Crystal	Space group	Case	Functional	Remark	Result	measured
Mn2LaSr2O7	I4mm	ferromagnetically ordered	HSE06	-	largest single-site spin moment (m_max) 3.502 Bohr magnetons	Mn2LaSr2O7 (bilayer Ruddlesden-Popper, tetragonal, type-A AFM, I4/mmm): ordered moment 2.63 μB (for Mn, 20 K, single crystal neutron diffraction)
Mn2Mg2S3Se	Cm	uniaxially strained by +1% along [001]	MS2	-	largest single-site spin moment (m_max) 4.346 Bohr magnetons	-
NbVBr6	P-31m	on the lattice of NbVI6	LAK	-	largest single-site spin moment (m_max) 2.544 Bohr magnetons	-
ilmenite-type TiNiO3	-	-	r2SCANh	-	largest single-site spin moment (m_max) 1.706 Bohr magnetons	ordered moment 2.25 μB (powder, for Ni, neutron diffraction)
V2CuO6	P-1	(001) biaxial strain, ε∥ = -2.4%, ε⊥ = 0	HSE06	-	largest single-site spin moment (m_max) 0.764 Bohr magnetons; E_strain 6.754 meV per atom; ⟨σ∥⟩ (tension positive) -3.500 GPa	V2CuO6 (P-1): ordered moment 0.72 μB (for Cu, assuming one of two possible magnetic structures, extrapolated to 0 K, by neutron diffraction, on a powder)
Mn2CuSe4	Fd-3m	tetrahedral magnetic structure	WC	-	largest single-site spin moment (m_max) 2.656 Bohr magnetons; energy difference ΔE with respect to the FM-initialised solution 20.91 meV per Mn atom	-
Cr5MgBa4O15	P2/m	-	PBE+U	-	largest single-site spin moment (m_max) 2.260 Bohr magnetons	-
SnCoAg2S4	I-4	(001) plane strained biaxially by +1%	HSE06	-	largest single-site spin moment (m_max) 2.579 Bohr magnetons; E_strain 0.724 meV per atom; ⟨σ∥⟩ (tension positive) 0.500 GPa	-
Cr2P2O7	C2/m	-	HSE06	-	largest single-site spin moment (m_max) 3.721 Bohr magnetons	-
VKSe2O8	C2/m	using the KVS2O8 cell parameters	r2SCAN	-	largest single-site spin moment (m_max) 1.808 Bohr magnetons	-
LaMnSbO6	P312	+2% biaxial strain in the (0001) plane	rVV10+U	-	largest single-site spin moment (m_max) 2.993 Bohr magnetons; E_strain 8.379 meV per atom; ⟨σ∥⟩ (tension positive) 4.821 GPa	-
NpCl3	P63/m	-	r2SCAN	-	largest single-site spin moment (m_max) 3.777 Bohr magnetons	-
SnCoCu2S4	Fmm2	-	PBEsol	-	largest single-site spin moment (m_max) 1.842 Bohr magnetons	-
Co3W	P-6m2	-	HSE06	-	largest single-site spin moment (m_max) 2.101 Bohr magnetons	-
C8H32B6CrO2	P21/c	pressurized to 1.5 GPa	DD-PBE0	not the ground state; doubtful: the cells may be in different spin or electronic states, so their differences needn't come from the stated change	largest single-site spin moment (m_max) 3.596 Bohr magnetons	-
C12H36Cl12O6S6Tc3	P-1	-	vdW-DF-cx	-	largest single-site spin moment (m_max) 2.214 Bohr magnetons	-
CuMoO4	C2/c	-	HSE06	-	largest single-site spin moment (m_max) 0.741 Bohr magnetons	-
SnFeAg2S4	Fmm2	(001) biaxial strain, ε∥ = +2%, ε⊥ = 0	PBEsol	-	largest single-site spin moment (m_max) 3.113 Bohr magnetons; E_strain 6.981 meV per atom; ⟨σ∥⟩ (tension positive) 2.554 GPa	-
O	P41212	pressurized to 4 GPa	rVV10	-	largest single-site spin moment (m_max) 0.647 Bohr magnetons	-
CuBa2F6	I4/mmm	-	HSE06	-	largest single-site spin moment (m_max) 0.829 Bohr magnetons	-
RuF2Cl2	Cmmm	using the RuF2Br2 cell parameters	PBEsol	-	largest single-site spin moment (m_max) 1.547 Bohr magnetons	-
alpha-MoNiO4	-	(001) plane strained biaxially by +1.6%	PBEsol	-	largest single-site spin moment (m_max) 1.526 Bohr magnetons; E_strain 4.087 meV per atom; ⟨σ∥⟩ (tension positive) 3.375 GPa	unstrained MoNiO4 (C2/m): ordered moment 1.45 μB (for Ni, 1.5 K, neutron powder diffraction)
VNb3As4Te4	C2	-	HSE06	-	largest single-site spin moment (m_max) 2.260 Bohr magnetons	-
ReCaF6	R-3	-	PBEsol	-	largest single-site spin moment (m_max) 2.349 Bohr magnetons; median ħω of optical transitions 10.73 eV	-